First-principles data

| Formula | Space group | Theory | Result | experimental value |
|---|---|---|---|---|
| Ba₂SiMnS₆ | P-3m1, No. 164 | GGA-PBEsol | ρ_calc 4.268 g/cm3; mean distance to the closest neighbouring atom 2.502 angstrom; cell parameter a 6.604 angstrom; lattice constant c 5.666 angstrom; mean distance between the manganese site and the 6 closest atoms 2.333 angstrom | - |
| TaWRh₆ | P4/mmm, No. 123 | GGA-PBEsol | ρ_calc 14.49 g/cm3; mean distance to the closest neighbouring atom 2.691 angstrom; cell parameter a 3.831 angstrom; lattice constant c 7.670 angstrom; mean distance between the rhodium site and the 12 closest atoms 2.710 angstrom | - |
| Pb4SiIBr3 | P-43m | LDA | ρ_calc 5.960 g/cm3; mean distance to the closest neighbouring atom 2.952 angstrom; cell parameter a 6.986 angstrom; mean distance between the lead site and the 5 closest atoms 3.075 angstrom | - |
| MgHgZn₃S₅ | R3m, No. 160 | LDA | ρ_calc 4.725 g/cm3; mean distance to the closest neighbouring atom 2.329 angstrom; cell parameter a 3.850 angstrom; lattice constant c 47.76 angstrom; mean distance between the mercury site and the 4 closest atoms 2.485 angstrom | - |
| Pb₂TiHfO₆ | P4mm, No. 99 | GGA-PBEsol | ρ_calc 9.279 g/cm3; mean distance to the closest neighbouring atom 2.070 angstrom; cell parameter a 3.998 angstrom; lattice constant c 8.250 angstrom; mean distance between the hafnium site and the 6 closest atoms 2.074 angstrom | - |
| Pt₅InP | P4/mmm, No. 123 | GGA-PBE | ρ_calc 16.49 g/cm3; mean distance to the closest neighbouring atom 2.561 angstrom; cell parameter a 3.994 angstrom; lattice constant c 7.076 angstrom; average Pt-site bond length (first coordination sphere) 2.709 angstrom | a = 3.947, c = 6.974 Å (tetragonal 1-5-1 layered structure, 300 K, synchrotron powder XRD) |
| MgO | F-43m | GGA-PBEsol | ρ_calc 2.801 g/cm3; mean distance to the closest neighbouring atom 1.980 angstrom; cell parameter a 4.572 angstrom; mean distance between the magnesium site and the 4 closest atoms 1.980 angstrom | MgO (magnesia, Fm-3m): density = 3.58 g/cm³ |
| LaYF₆ | P2/m, No. 10 | GGA-PBE | ρ_calc 4.291 g/cm3; cell parameter a 4.532 angstrom; β (conventional cell) 90.31 deg | - |